Computed values

According to HSE06 with spin-orbit coupling, K$_2$BiScTe$_4$ (P2/m, monoclinic) has an excess of the least direct gap over the band gap by HSE06 with spin-orbit coupling of 0.00 eV and a narrowing of HSE06's band gap by spin-orbit coupling of 0.75 eV. At the PBE level, TiVCSe (Pnma) shows a theoretical band gap of 0.0 eV. According to r2SCAN, K$_2$LiGaAs$_2$ (Ibam, orthorhombic) has an electronic permittivity by r2SCAN of 6.65. At the r2SCAN+rVV10 level, RhTe8 (P-1) shows a net magnetic moment of 0.0 μB/atom. When AlAs (F-43m) is measured, the volume is 22.67 Å³/atom (diffraction). At the r2SCAN level, B8 aluminium arsenide shows a volume of 18 Å³/atom. At the r2SCAN level, RbFeTi3O8 (Cm) shows a largest atomic moment of 3.74 μB, a magnetisation of 0.00 T and a lead of parallel spins over the best other order of -126.3 meV per magnetic atom. At the r2SCAN level, Mn$_2$FeSb$_2$ (Pnma, orthorhombic) shows a theoretical band gap of 0.0 eV. At the PBE level, Ti$_3$Cu$_2$Si$_3$ (Cmcm, orthorhombic) shows a volume of 14 Å³/atom. According to r2SCAN+rVV10, lead zirconate titanate 50/50 (I4mm, tetragonal) has a density of 8.06 g/cm³, an energy above competing phases of 26 meV/atom and a cohesive energy of 6.09 eV/atom. According to PBE, ReB (Cmcm, orthorhombic) has a shear modulus of 112.3 GPa and a Young's modulus of 303 GPa. According to r2SCANh, mercury titanate (R-3c, rhombohedral) has a theoretical least direct gap of 2.64 eV, a theoretical band gap with spin-orbit coupling of 2.57 eV, a density of 8.71 g/cm³ and an energy above competing phases of 71 meV/atom. According to r2SCAN, Fe$_4$GeN$_5$ (I-4, tetragonal) has a volume of 11 Å³/atom. According to HSE06, Li$_2$MnOS (Imma, orthorhombic) has a theoretical band gap of 2.8 eV. According to r2SCAN, SmMgIn (11-21) (P-62m, hexagonal) has a surface energy of 1.1 J/m2. At the r2SCAN+U level, RaFeO$_3$ (P6$_3$mc, hexagonal) shows a volume of 14 Å³/atom. Experimentally, TiN (Fm-3m) has a volume of 9.51 Å³/atom (diffraction). At the r2SCAN level, titanium(III) nitride (P6$_3$/mmc, hexagonal) shows a volume of 10 Å³/atom.